TaTi4C5 (R-3m), +0.75% biaxial strain in the (0001) plane by PBEsol => atomic volume 10 Å^3/atom
GeHf3C3Sn (P3m1), at 6 GPa by PBEsol => atomic volume 17 Å^3/atom
fluorite ZrO2 by vdW-DF-cx => atomic volume 11 Å^3/atom [experimental value: volume = 10.99 Å³/atom (diffraction)]
HfP (Fm-3m) by PBE => atomic volume 18 Å^3/atom
Ba2SrCaTi4O12 (I4/mmm), +1% biaxial strain in the (110) plane by LDA => atomic volume 12 Å^3/atom
ZnS (P63mc), started as P63mc (form 1) by MACE-MPA-0 (machine-learned potential) => atomic volume 20 Å^3/atom [experimental value: volume = 19.78 Å³/atom (16-layer polytype, diffraction)]
Nb3MoS8 (Pmm2), -1% uniaxial strain along [001] by GFN1-xTB (tight binding) (remark: doubtful: it relaxed to a cell whose proportions differ from the given one's by over 8%) => atomic volume 17 Å^3/atom
NiCuAl (I4mm), -2% biaxial strain in the (100) plane by PBE => atomic volume 12 Å^3/atom
ZrMo2 Laves phase, -0.8% biaxial strain in the (001) plane by vdW-DF-cx => atomic volume 18 Å^3/atom [experimental value: unstrained ZrMo2 (Fd-3m): volume = 18.15 Å³/atom (diffraction)]
IrRhAl2 (P4/mmm) by WC => atomic volume 13 Å^3/atom
SMoO6 (P4/mmm) by PBE => atomic volume 11 Å^3/atom [experimental value: SMoO6 (C2/c): volume = 14.02 Å³/atom (diffraction)]
Ba4TiV2O10 (I4/mmm) by PBE+U => atomic volume 14 Å^3/atom